Calculated properties

Compound	Space group	Functional	Atomic volume [Å³/atom]	measured
trigonal Tl2O	P-3m1	rev-vdW-DF2	23.7	Tl2O (R-3m): volume 22.51 Å³/atom (diffraction)